Computed values

At the WC level, ScPdAgZn intermetallic [F-43m, cubic] shows an average volume per atom of 16 Å^3/atom.

At the PET-OMAD-S (machine-learned potential) level, Si4C3Ge [P-43m, cubic] (+0.5% biaxial strain in the (001) plane) shows an average volume per atom of 13 Å^3/atom.

At the r2SCAN level, MgZn3Se2Te2 [C2, monoclinic] shows a directional harmonic mean hole mass ⟨1/mh*⟩⁻¹ of 0.360 m_0, a highest Γ-point phonon frequency of the simulation cell of 290.7 cm-1 and an excess enthalpy over a mechanical mixture of I-42d Zn2SeTe and I-42d Mg2SeTe of 10.83 meV/atom.

According to optB86b-vdW+SOC, VMn2 intermetallic [C2/m, monoclinic] (remark: doubtful) has a magnetic moment of 1.1 μ_B/atom.

According to SevenNet-0 (machine-learned potential), strontium zirconium tin oxide (Sr2ZrSnO6) [Pm, monoclinic] (remark: without LO-TO splitting) has a highest phonon wavenumber at q = 0 (without LO–TO splitting) of 719 cm-1.

At the r2SCAN level, AlGa2PO7 [Cm] shows a lattice constant a of 6.271 Å, a b-axis length of 7.932 Å, a lattice parameter c of 5.006 Å, a ρ of 4.353 g/cc, an average nearest-neighbor distance ⟨dNN⟩ of 1.693 Å and a conventional-cell β of 108.5 deg.

At the r2SCAN+D3(BJ)-ATM level, titanium niobium tantalum carbide (TiNb2TaC4) [Pmmm, orthorhombic] shows a formation energy from the elements of -0.8 eV atom⁻¹.

At the DD-RSH-CAM level, ordered Mg0.5Zn0.5Te [P-4m2, tetragonal] (+1% biaxial strain in the (100) plane) shows a calculated energy band gap of 2.6 eV.

At the r2SCAN+D3(BJ) level, LaY2F3At6 [Cm] shows a calculated energy band gap of 2.4 eV.

At the rev-vdW-DF2 level, MgScPt intermetallic [Cmcm, orthorhombic] (-4.5% biaxial strain in the (001) plane) shows a calculated energy band gap of 0.0 eV.

According to PBEsol, barium calcium magnesium oxide (BaCa2MgO) [P4/mmm, tetragonal] (on the lattice of BaSr2MgO) has a calculated energy band gap of 0.0 eV.

At the LDA level, Ga4As3Bi [P-43m, cubic] shows an average volume per atom of 24 Å^3/atom.

According to PET-OMat-S (machine-learned potential), BaFe2SbAs [I4mm, tetragonal] (on the lattice of BaMn2SbAs) has a wavenumber of the lowest-lying optical phonon at the Brillouin zone centre (negative if imaginary) of 74.79 cm-1.

At the GFN1-xTB (tight binding) level, InGa5As6 [P31m] (+1.5% uniaxial strain along [11-20]) (remark: without LO-TO splitting) shows a highest phonon wavenumber at q = 0 (without LO–TO splitting) of 239 cm-1.

According to GFN1-xTB (tight binding), rock-salt GaN [Fm-3m, cubic] (-2% uniaxial strain along [001]) has a strain energy of 2.602 meV/atom and a σ (uniaxial, tension positive) of -3.910 GPa.

According to LDA, zinc-blende AlAs [F-43m] has an average volume per atom of 23 Å^3/atom. In experiments on it, the volume is 22.67 Å³/atom (diffraction).

At the PBEsol level, lithium indium bromide (Li2InBr3) [P-4m2, tetragonal] (at 4 GPa) (remark: without LO-TO splitting) shows a highest phonon wavenumber at q = 0 (without LO–TO splitting) of 461 cm-1.

According to SCAN, Sn2Se3 [R-3m] (remark: doubtful: it includes the strain energy of another functional's geometry) has a formation energy from the elements of -0.4 eV atom⁻¹.

At the r2SCAN level, Ca2Au2AsP [P3m1, trigonal] (+1.8% shear strain between [0001] and [11-20]) (remark: doubtful) shows a strain energy of 0.579 meV/atom and a shear stress τ of 0.478 GPa.

According to SevenNet-0 (machine-learned potential), barium palladium bismuth oxide (BaPdBiO6) [P312, trigonal] has a formation energy from the elements of -1.2 eV atom⁻¹.

According to PBEsol, BaSrTe2O6 [R-3, rhombohedral] has a bulk modulus K of 50 GPa.

At the PBEsol level, cesium rhodium selenide (CsRhSe2) [R-3m, rhombohedral] (remark: doubtful) shows a ⟨ε∞⟩ of 13.39, an average lattice thermal conductivity at 300 K of 3.378 W/mK, a κL (⊥ c, 300 K) of 4.130 W/mK, a κL along the c axis at 300 K of 1.874 W/mK, an isotropic average of the lattice thermal conductivity tensor at 300 K in the absence of isotopic disorder of 3.403 W/mK and a long-wavelength refractive index n∞ averaged over polarisation directions of 3.660.

At the PBEsol level, ordered Mg0.4Cd0.6Se [I-4m2, tetragonal] (remark: without LO-TO splitting) shows a highest phonon wavenumber at q = 0 (without LO–TO splitting) of 310 cm-1.

According to MACE-MPA-0 (machine-learned potential), lutetium copper oxide (LuCuO2) [R-3m, rhombohedral] (+2% biaxial strain in the (10-10) plane) has an average volume per atom of 15 Å^3/atom.